DFT results

Formula; Symmetry; Case; Theory; Remark; Result; lab value
MoIrCo2; P4/mmm; -; PBE; -; "near-Fermi-level density of states (DOS, window half-width ≈ 0.2 eV) 0.872 states/eV per atom; mean Fermi speed 2.856 10⁵ m/s; spin polarization near the Fermi level 7.41 %; highest spin magnetic moment among all atomic sites 0.496 μ_B"; -
cubic CoSe2; Pa-3, cubic; -; PBEsol; -; formation energy per atom -0.4 eV per atom; formation enthalpy -92.5 kJ/mol (298.15 K, from cell measurements at 343 to 431 K, electrochemical cell)
InNb; I41/amd, tetragonal; same cell size and shape as NbAl; PBEsol; -; "near-Fermi-level density of states (DOS, window half-width ≈ 0.2 eV) 0.485 states/eV per atom; mean Fermi speed 3.679 10⁵ m/s; intraband plasma frequency ω_p (isotropic average) 3.242 eV; ab-plane unscreened plasma frequency 2.855 eV; intraband plasma frequency ω_p (E ∥ c) 3.902 eV; direction-averaged resistivity scaling figure of merit (ρ_0λ) 19.31 10⁻¹⁶ Ω m²"; -
CdMgSe2; R-3m, rhombohedral; -; PBE; -; CBM effective mass 0.23 mₑ; -
BeSe2Zn; P3m1, trigonal; -; PBEsol; -; incompressibility 71 GPa; -
STeZn2; R3m, rhombohedral; (0001) plane strained biaxially by +0.75%; PBEsol; -; calculated bandgap 0.3 eV; unstrained ZnS0.5Te0.5 (alloy): band gap 2.36 eV
beta-brass (CuZn); Pm-3m, cubic; -; PET-OMAD-S (machine-learned potential); without LO-TO splitting; highest phonon wavenumber at q = 0 (without LO–TO splitting) 205 cm⁻¹; -
InN2Sc; P4/nmm, tetragonal; -; r²SCAN; -; formation energy per atom -1.1 eV per atom; -
AuSn3; Pm-3m, cubic; -; PBE; without LO-TO splitting; highest phonon wavenumber at q = 0 (without LO–TO splitting) 109 cm⁻¹; -
L11 NiCu; R-3m; -; LDA; doubtful; near-Fermi-level density of states (DOS, window half-width ≈ 0.2 eV) 0.805 states/eV per atom; -
NaCl-type BiSc; -; -; PBEsol; -; incompressibility 65 GPa; -
chalcopyrite CuInS2; I-42d; -; PBEsol; doubtful: the gap is so narrow that the bands may be crossed or inverted; calculated bandgap 0.0 eV; band gap 1.5 eV (chalcopyrite)
B2 CdSc; -; -; LDA; -; near-Fermi-level density of states (DOS, window half-width ≈ 0.4 eV) 0.972 states/eV per atom; -
ceria (CeO2); Fm-3m; at 2 GPa; HSE06; -; calculated bandgap 3.6 eV; CeO2 (fluorite, Fm-3m) at ambient pressure: band gap 3.23 eV (diffuse reflectance)
half-Heusler GePtTi; -; -; LDA; -; formation energy per atom -0.9 eV per atom; -
LuMg3Sc2; P-3m1, trigonal; -; PET-OMAD-S (machine-learned potential); -; formation energy per atom 0.0 eV per atom; -
TaVC2; P-6m2; -; PBEsol; without LO-TO splitting; highest phonon wavenumber at q = 0 (without LO–TO splitting) 798 cm⁻¹; -
TiWGe4; P4/mmm; -; LDA (VWN); -; calculated bandgap 0.0 eV; -
GaInN3Sc; P3m1, trigonal; (0001) plane strained biaxially by +1.5%; PBEsol; -; incompressibility 184 GPa; -
Sc2InN3; I4/mmm; -; TPSS; doubtful; m_h* (harmonic average over directions) 0.487 mₑ; -
zinc blende BeTe; -; at a pressure of 4 GPa; LDA; -; "Voigt-Reuss-Hill Poisson ratio ν_VRH 0.257; longitudinal acoustic velocity (polycrystalline average) 5.045 km s⁻¹; v_t (polycrystal) 2.886 km s⁻¹; Θ_D (elastic) 350.0 K"; -
HfSeSi; P4/nmm, tetragonal; -; r²SCAN; -; calculated bandgap 0.0 eV; -
B2 CuPd; -; (110) plane strained biaxially by +3%; PBEsol; doubtful; near-Fermi-level density of states (DOS, window half-width ≈ 0.2 eV) 0.671 states/eV per atom; -
hexagonal close-packed Zn; -; under uniaxial strain of +3.6% in the [11-20] direction; PBEsol; doubtful: the k-mesh, or the interpolation on it, may be too coarse; "lattice parameter c 4.520 Å; density 7.672 g/cm^3; mean nearest-neighbour distance 2.668 Å; shortest Zn nearest-neighbour distance 2.668 Å; longest center-to-vertex distance in the Zn coordination polyhedron 2.755 Å; average strain perpendicular to the loading direction -1.249 %"; "unstrained Zn (distorted hcp, P63/mmc): density 7.14 g/cm³ (298 K); unstrained Zn (hcp, P63/mmc): a = 2.66, c = 4.96 Å"
AlBN2; R3m; -1.5% biaxial strain in the (0001) plane; PBEsol; -; relative change in the (0001) interplanar spacing 0.425 %; -
HfNbSi; P3m1, trigonal; -; PBEsol; -; "density 8.956 g/cm^3; mean nearest-neighbour distance 2.557 Å; cell parameter a 3.385 Å; lattice parameter c 5.596 Å; ⟨d_NN⟩ (Nb site, 3-fold coordination) 2.507 Å"; -
Al3Ti; P4/mmm, tetragonal; -; LAK; doubtful: it includes the strain energy of another functional's geometry; formation energy per atom -0.2 eV per atom; Al3Ti (I4/mmm): formation enthalpy -34 kcal/mol
B2 LaMg; -; under uniaxial strain of -2% in the [001] direction; LDA; without LO-TO splitting; highest phonon wavenumber at q = 0 (without LO–TO splitting) 209 cm⁻¹; -
nickeline (NiAs); P63/mmc; -; PBEsol; -; "near-Fermi-level density of states (DOS, window half-width ≈ 0.2 eV) 0.549 states/eV per atom; mean Fermi speed 5.812 10⁵ m/s; modulus of rigidity (Hill average) 53.54 GPa; VRH-averaged elastic modulus E 144.0 GPa; single-crystal elastic constant C11 214.6 GPa; single-crystal elastic constant C12 133.5 GPa"; -
rock salt CaS; -; -; PBEsol on HSE06 bands + SOC; -; directionally averaged electron mobility at 300 K 80.10 cm² V⁻¹ s⁻¹; -
InGaP2; P3m1; +3.6% uniaxial strain along [0001]; PW91; -; calculated smallest direct gap 0.249 eV; unstrained InGaP2 (alloy, F-43m): band gap 1.9 eV (295 K)
B6P; R-3m, rhombohedral; (0001) plane strained biaxially by +2.4%; WC; -; "strain energy per atom 15.98 meV per atom; mean biaxial stress (tension positive) 11.82 GPa"; -